{"formula": "GeO2", "sg": "Pa-3", "xc": "r2SCAN", "electronic permittivity": 4.87, "lowest optical vibration [cm⁻¹]": 193, "highest vibration at Γ, with the longitudinal shift [cm⁻¹]": 764, "width of negative permittivity between 770 and 1250 cm⁻¹ [cm⁻¹]": 0, "expt.": "GeO2 (P42/mnm): electronic permittivity = 4.4 (along c)"}
{"formula": "SrHg3", "sg": "P4/mbm", "xc": "r²SCAN+rVV10, from the Fermi surface", "mean plasma frequency [eV]": 5.07}
{"formula": "Ra2CaCl6", "sg": "Immm, No. 71", "xc": "r²SCAN+rVV10", "lowest optical vibration [cm⁻¹]": 49, "top vibration frequency [cm⁻¹]": 234}
{"formula": "Sc2Mo3Sn4", "sg": "Immm, No. 71", "xc": "r2SCAN", "volume [Å³/atom]": 21.1}
{"formula": "BaSb2S4", "sg": "C2/m, No. 12", "xc": "an independent-particle absorption spectrum (r²SCAN+rVV10, shifted to HSE06's gap)", "birefringence at 589 nm": 0.851, "refractive index at 589 nm": 3.41, "theoretical height of the onset of absorption above the band gap [eV]": 0.21}
{"formula": "RbPd4Si4", "sg": "I4/m, No. 87", "xc": "r2SCAN", "density [g/cm³]": 6.31, "energy above competing phases [meV/atom]": -19, "cohesive energy [eV/atom]": 4.48, "states at Fermi level [per eV per atom]": 0.13}
{"formula": "Li2MgSiTe4", "sg": "I-42m, No. 121", "xc": "r²SCAN+rVV10", "density [g/cm³]": 4.00, "energy above competing phases [meV/atom]": 27, "cohesive energy [eV/atom]": 3.19}
{"formula": "SiIBr", "sg": "Pnma, No. 62", "xc": "r²SCAN+D4", "remark": "without LO-TO splitting", "highest zone-center phonon frequency [cm-1]": 520}